First-principles data

| crystal | symmetry | case | theory | remark | result | observed |
|---|---|---|---|---|---|---|
| rhombohedral vanadium(III) oxide | - | pressure: 9 GPa | HSE06 hybrid DFT | - | largest local magnetic moment (spin contribution) 1.893 μ_B | V2O3 (R-3c) at ambient pressure: ordered moment = 1.2 μB (for V) |
| MnAuCsTe2 | Cmme, no. 67 | parallel spin alignment | HSE06 hybrid DFT | - | largest local magnetic moment (spin contribution) 4.454 μ_B | - |
| MoRaF6 | R-3m, no. 166 | (11-20) in-plane biaxial strain of +2%, no out-of-plane cell relaxation | r²SCANh | - | largest local magnetic moment (spin contribution) 1.720 μ_B | - |
| MnPt2Se6 | C2/m | spins ferromagnetic | r²SCAN+rVV10 | - | largest local magnetic moment (spin contribution) 3.391 μ_B | - |
| FeRuSr2O6 | C2/m, no. 12 | - | HSE06 hybrid DFT | - | largest local magnetic moment (spin contribution) 4.144 μ_B | - |
| AlCuFe | P4/nmm, no. 129 | parallel spin alignment | WC | - | largest local magnetic moment (spin contribution) 2.014 μ_B | - |
| MnMoSe3Te | Pm | - | SOGGA | - | largest local magnetic moment (spin contribution) 1.742 μ_B | - |
| manganese disulfide (MnS2) | P6_3mc, no. 186 | (0001)-plane biaxial strain: -2.4% | HSE06 hybrid DFT | - | largest local magnetic moment (spin contribution) 3.299 μ_B | unstrained MnS2 (pyrite, Pa-3): ordered moment = 5 μB (for Mn) |
| VF3 | C2/m | - | r²SCAN+D3(BJ)+SOC | - | largest local magnetic moment (spin contribution) 1.885 μ_B; maximum absolute m_orb over all atomic sites 0.043 μ_B | - |
| WCoY2O6 | R-3, no. 148 | - | WC | - | largest local magnetic moment (spin contribution) 1.939 μ_B | - |
| TiMnCl6 | R-3, no. 148 | - | SCAN | - | largest local magnetic moment (spin contribution) 4.398 μ_B | - |
| CrP2Se6 | R3, no. 146 | (0001)-plane biaxial strain: -1.5% | HSE06 hybrid DFT | - | largest local magnetic moment (spin contribution) 3.078 μ_B | - |
| V3ZrO8 | Cm, no. 8 | - | r2SCAN meta-GGA | - | largest local magnetic moment (spin contribution) 1.204 μ_B | - |
| AlCrF6 | P4/mmm, no. 123 | up-up-down spin configuration | DD-RSH-CAM | - | largest local magnetic moment (spin contribution) 2.610 μ_B | - |
| chromium arsenide (CrAs) | I4_1md, no. 109 | - | HSE06 hybrid DFT | - | largest local magnetic moment (spin contribution) 3.387 μ_B | CrAs (MnP type): ordered moment = 1.7 μB (for Cr, double-helix order) |
| NbFeGe2 | Pmmn, no. 59 | 90-degree spiral spin configuration | DFT (PBEsol) | - | largest local magnetic moment (spin contribution) 2.139 μ_B | - |
| FeNi3S4 | P-43m | - | HSEsol | doubtful | largest local magnetic moment (spin contribution) 2.828 μ_B | - |
| Cd2NiC10N4O8H14Cl4 | P-1, no. 2 | - | BEEF-vdW | - | largest local magnetic moment (spin contribution) 1.585 μ_B | - |
| Pt4Ce3Ge2Si2 | Immm, no. 71 | pressure: 4.5 GPa | HSE06 hybrid DFT | - | largest local magnetic moment (spin contribution) 0.968 μ_B | - |
| MnTiO3-II | - | pressure: 5 GPa | LDA+U | - | largest local magnetic moment (spin contribution) 4.544 μ_B | MnTiO3 (R3c) at ambient pressure: ordered moment = 3.9 μB (for Mn, 2 K, neutron diffraction) |
| FeLaSe3 | Pnma, no. 62 | - | HSE06 hybrid DFT | - | largest local magnetic moment (spin contribution) 3.228 μ_B | - |
| KNp2S6 | Immm | - | HISS | - | largest local magnetic moment (spin contribution) 3.276 μ_B | - |
| GdNbO4 | C2/c | - | HSE06 hybrid DFT | - | largest local magnetic moment (spin contribution) 6.940 μ_B | - |
| RuLuCa2O6 | C2/m, no. 12 | - | v2-sregTM | - | largest local magnetic moment (spin contribution) 2.004 μ_B | - |
| CuCrO2 | P63/mmc | +0.75% biaxial strain in the (0001) plane | DFT-LDA | - | largest local magnetic moment (spin contribution) 2.643 μ_B | CuCrO2 (R-3m): ordered moment = 2.8 μB (for Cr, give or take 0.2, the largest moment of an elliptical helix, at 5 K, by neutron diffraction, on a single crystal) |
| IrHgF6 | R-3, no. 148 | - | DFT-LDA | doubtful: the smearing may have much effect on the result | largest local magnetic moment (spin contribution) 0.504 μ_B | - |
| Sn2NiF6 | Cmce | - | r2SCAN meta-GGA | - | largest local magnetic moment (spin contribution) 1.760 μ_B | - |
| Fe2K6O5 | Cm, no. 8 | +1.6% [001] uniaxial strain | PBEsol+U | doubtful: the result may owe much to the strain of another method's geometry | largest local magnetic moment (spin contribution) 3.585 μ_B | - |
| zinc-blende manganese(II) telluride | - | (111)-plane biaxial strain: -1.5% | MS-PBEl | - | largest local magnetic moment (spin contribution) 4.443 μ_B | unstrained MnTe (NiAs type, P63/mmc): ordered moment = 5 μB (for Mn) |
| CrMnCa2F10 | P-1, no. 2 | pressure: 6 GPa | HSE06 hybrid DFT | - | largest local magnetic moment (spin contribution) 3.741 μ_B | - |
| Zn3FeZr2 | P6_3/mmc, no. 194 | - | LDA+SOC | doubtful | largest local magnetic moment (spin contribution) 1.013 μ_B | - |
| Ca2MnI6 | P-31m | at 1 GPa | DFT-LDA | - | largest local magnetic moment (spin contribution) 4.215 μ_B | - |